DFT results

DFT (r2SCAN) predicts that CdZn2S3 [Cc] (at 8 GPa) has a cell length a of 6.581 Å, a b-axis length of 11.47 Å, a c of 6.540 Å, a crystallographic density D_x of 4.825 g/cm³, a mean nearest-neighbour distance of 2.297 Å and a shortest Zn–neighbor distance in the first coordination shell of 2.260 Å.
r2SCAN+D3(BJ) gives Ti3S3Se2Te [R3] a cell length a of 6.064 Å, a c of 18.22 Å, a crystallographic density D_x of 4.509 g/cm³, a mean nearest-neighbour distance of 2.474 Å, a shortest Ti–neighbor distance in the first coordination shell of 2.395 Å and a longest Ti bond length in the first coordination shell of 2.769 Å.
hybrid DFT (HSE06) gives HfSr2O4 [Pbam] a cell length a of 6.034 Å, a b-axis length of 10.27 Å, a c of 3.351 Å, a crystallographic density D_x of 6.680 g/cm³, a mean nearest-neighbour distance of 2.208 Å and an average nearest-neighbor distance around Hf (CN = 6) of 2.128 Å.
DFT (r2SCAN) gives Ga3In2P3S3 [Pmm2] a cell length a of 3.898 Å, a b-axis length of 11.93 Å, a c of 5.486 Å, a crystallographic density D_x of 4.087 g/cm³ and a mean nearest-neighbour distance of 2.348 Å.
hybrid DFT (HSE06) gives Zr2La2O5Se2 [I4/mmm] (at 6 GPa) a cell length a of 4.013 Å, a c of 24.28 Å, a crystallographic density D_x of 5.930 g/cm³, a mean nearest-neighbour distance of 2.289 Å and an average distance from the Se site to its 14 nearest neighbors of 3.241 Å.
DFT (PBEsol) predicts that Ge5SSeTe3 [Cm] has a cell length a of 7.229 Å, a b-axis length of 4.048 Å, a c of 16.52 Å, a crystallographic density D_x of 5.936 g/cm³, a mean nearest-neighbour distance of 2.673 Å and an angle between the a and c axes of the conventional cell of 97.33 °.
DFT (r2SCAN) gives Pt4Nb [I4/m] a cell length a of 6.304 Å, a c of 3.930 Å, a crystallographic density D_x of 18.57 g/cm³, a mean nearest-neighbour distance of 2.775 Å and an average nearest-neighbor distance around Nb (CN = 12) of 2.797 Å.
DFT (r2SCAN) gives Ga2Al3As5 [I-4m2] a cell length a of 4.016 Å, a c of 28.32 Å, a crystallographic density D_x of 4.326 g/cm³ and a mean nearest-neighbour distance of 2.456 Å.
DFT (r2SCAN) predicts that SnHfSr2O6 [C2/m] has a cell length a of 9.943 Å, a b-axis length of 5.755 Å, a c of 5.781 Å, a crystallographic density D_x of 7.008 g/cm³, a mean nearest-neighbour distance of 2.151 Å and an angle between the a and c axes of the conventional cell of 125.5 °.
DFT (r2SCAN) gives CaCu4In [F-43m] a cell length a of 7.186 Å, a crystallographic density D_x of 7.323 g/cm³ and a mean nearest-neighbour distance of 2.677 Å.
Experiment gives unstrained Al (Fm-3m) a = 4.05 Å and a density of 2.7 g/cm³ (cast). DFT (r2SCAN) predicts that face-centered cubic aluminium ([111] axis strained uniaxially by -1.2%) has a cell length a of 3.988 Å, a crystallographic density D_x of 2.826 g/cm³, a mean nearest-neighbour distance of 2.805 Å, a shortest Al–neighbor distance in the first coordination shell of 2.805 Å, a longest Al bond length in the first coordination shell of 2.835 Å and a mean strain normal to the load axis of 0.371 %.
DFT (r2SCAN) gives Hf2Cr3Mn [R-3m] (+1.2% uniaxial strain along [11-20]) a cell length a of 4.961 Å, a c of 12.11 Å, a crystallographic density D_x of 10.87 g/cm³, a mean nearest-neighbour distance of 2.614 Å, a shortest Mn–neighbor distance in the first coordination shell of 2.474 Å and a longest Mn bond length in the first coordination shell of 2.480 Å.
DFT (r2SCAN) gives Sc2HfGa [P4/mmm] a cell length a of 3.231 Å, a c of 8.038 Å, a crystallographic density D_x of 6.692 g/cm³ and a mean nearest-neighbour distance of 2.981 Å.
DFT (r2SCAN) predicts that AgLa5 [P4/mmm] (+1% isotropic strain within the (110) plane) has a cell length a of 3.815 Å, a c of 13.95 Å, a crystallographic density D_x of 6.567 g/cm³, a mean nearest-neighbour distance of 3.474 Å, a shortest Ag–neighbor distance in the first coordination shell of 3.272 Å and a longest Ag bond length in the first coordination shell of 3.317 Å.
hybrid DFT (HSE06) gives V2Ag2MgBaO8 [P-3] a cell length a of 5.519 Å, a c of 7.264 Å, a crystallographic density D_x of 5.262 g/cm³ and a mean nearest-neighbour distance of 1.902 Å.
DFT (r2SCAN) gives InK4I3Br2 [C2/m] ([010] axis strained uniaxially by +3%) a cell length a of 15.35 Å, a b-axis length of 7.111 Å, a c of 10.86 Å, a crystallographic density D_x of 3.207 g/cm³, a mean nearest-neighbour distance of 3.355 Å and a shortest In–neighbor distance in the first coordination shell of 3.439 Å.
In the lab, Bi2SiO5 (Cmc21) shows a = 15.19, c = 5.314 Å (on the paper's own axes). DFT (PBEsol) gives orthorhombic bismuth metasilicate [Cmc2_1] a cell length a of 15.17 Å, a b-axis length of 5.481 Å, a c of 5.327 Å, a crystallographic density D_x of 7.888 g/cm³ and a mean nearest-neighbour distance of 1.904 Å.
DFT (r2SCAN) gives AgCoBa2C [P4/mmm] (at 3 GPa) a cell length a of 5.741 Å, a c of 3.594 Å, a crystallographic density D_x of 6.357 g/cm³, a mean nearest-neighbour distance of 2.544 Å, a shortest Co–neighbor distance in the first coordination shell of 1.797 Å and a longest Co bond length in the first coordination shell of 1.797 Å.
When ZnS (P63mc) is measured, a = 3.814, c = 6.258 Å (hexagonal) and the density is 4.09 g/cm³ (wurtzite 2H, X-ray density). DFT (r2SCAN) predicts that 2H-zinc(II) sulfide has a cell length a of 3.806 Å, a c of 6.245 Å, a crystallographic density D_x of 4.130 g/cm³, a mean nearest-neighbour distance of 2.334 Å and an average nearest-neighbor distance around S (CN = 4) of 2.334 Å.
Experimentally, YNbO4 (I41/a) has a = 5.186, c = 11.075 Å (scheelite type) and a density of 5.7 g/cm³ (fergusonite, tetragonal, natural mineral). DFT (r2SCAN) predicts that tetragonal yttrium orthoniobate has a cell length a of 5.199 Å, a c of 10.98 Å, a crystallographic density D_x of 5.502 g/cm³, a mean nearest-neighbour distance of 1.952 Å and an average nearest-neighbor distance around Y (CN = 8) of 2.357 Å.
hybrid DFT (HSE06) predicts that Zn2HgCdSe4 [Cm] ([100] axis strained uniaxially by +2%) has a cell length a of 15.79 Å, a b-axis length of 4.158 Å, a c of 7.283 Å, a crystallographic density D_x of 6.005 g/cm³, a mean nearest-neighbour distance of 2.526 Å and a shortest Cd–neighbor distance in the first coordination shell of 2.638 Å.
DFT (PBEsol) predicts that FeCu2SiSe4 [Fmm2] has a cell length a of 7.738 Å, a b-axis length of 7.745 Å, a c of 10.87 Å, a crystallographic density D_x of 5.375 g/cm³ and a mean nearest-neighbour distance of 2.348 Å.
DFT (r2SCAN) predicts that Ba2Cu2Cd2S5 [C2/m] (-1% uniaxial strain along [001]) has a cell length a of 14.72 Å, a b-axis length of 4.108 Å, a c of 9.113 Å, a crystallographic density D_x of 5.160 g/cm³, a mean nearest-neighbour distance of 2.523 Å and a shortest Cu–neighbor distance in the first coordination shell of 2.281 Å.
Experimentally, WN (P-6m2) has a = 2.893, c = 2.826 Å (delta, hexagonal) and a density of 15940 kg/m³ (hexagonal). DFT (r2SCAN) predicts that WC-type tungsten mononitride has a cell length a of 2.857 Å, a c of 2.899 Å, a crystallographic density D_x of 16.03 g/cm³, a mean nearest-neighbour distance of 2.196 Å and an average nearest-neighbor distance around W (CN = 6) of 2.196 Å.
DFT (PBEsol) predicts that CdCu2GeSe2Te2 [C2] has a cell length a of 12.80 Å, a b-axis length of 5.935 Å, a c of 5.928 Å, a crystallographic density D_x of 5.981 g/cm³, a mean nearest-neighbour distance of 2.463 Å and an angle between the a and c axes of the conventional cell of 116.6 °.
hybrid DFT (HSE06) gives InSc5N6 [P2/m] a cell length a of 5.529 Å, a b-axis length of 3.197 Å, a c of 7.811 Å, a crystallographic density D_x of 5.095 g/cm³, a mean nearest-neighbour distance of 2.236 Å and an angle between the a and c axes of the conventional cell of 90.23 °.
DFT (r2SCAN) predicts that LaZrGe [P4/nmm] has a cell length a of 4.312 Å, a c of 8.303 Å, a crystallographic density D_x of 6.512 g/cm³ and a mean nearest-neighbour distance of 3.006 Å.
DFT (r2SCAN) predicts that InPt5 [P-62m] (+0.8% isotropic strain within the (0001) plane) has a cell length a of 4.916 Å, a c of 4.607 Å, a crystallographic density D_x of 18.77 g/cm³, a mean nearest-neighbour distance of 2.804 Å, a shortest Pt–neighbor distance in the first coordination shell of 2.788 Å and a longest Pt bond length in the first coordination shell of 2.943 Å.
Experiment gives unstrained Cu4Ti3 (Cu4Ti3 type, I4/mmm) a = 3.126 Å. DFT (r2SCAN) predicts that Cu4Ti3 [I4/mmm] (+1% isotropic strain within the (001) plane) has a cell length a of 3.146 Å, a c of 19.59 Å, a crystallographic density D_x of 6.816 g/cm³, a mean nearest-neighbour distance of 2.588 Å, a shortest Ti–neighbor distance in the first coordination shell of 2.616 Å and a longest Ti bond length in the first coordination shell of 3.146 Å.
hybrid DFT (HSE06) gives ZrSnCl6 [R-3] ([0001] axis strained uniaxially by +1.6%) a cell length a of 6.625 Å, a c of 18.52 Å, a crystallographic density D_x of 2.991 g/cm³, a mean nearest-neighbour distance of 2.522 Å, a shortest Zr–neighbor distance in the first coordination shell of 2.473 Å and a longest Zr bond length in the first coordination shell of 2.473 Å.
DFT (r2SCAN) gives Zn4SSe3 [P3m1] (-1.5% isotropic strain within the (0001) plane) a cell length a of 3.892 Å, a c of 13.10 Å, a crystallographic density D_x of 5.126 g/cm³, a mean nearest-neighbour distance of 2.390 Å, a shortest S–neighbor distance in the first coordination shell of 2.332 Å and a longest S bond length in the first coordination shell of 2.364 Å.
DFT (r2SCAN) predicts that CsLi2I3 [P-4m2] (at 4 GPa) has a cell length a of 4.321 Å, a c of 10.23 Å, a crystallographic density D_x of 4.586 g/cm³, a mean nearest-neighbour distance of 2.809 Å and an average distance from the Cs site to its 8 nearest neighbors of 3.716 Å.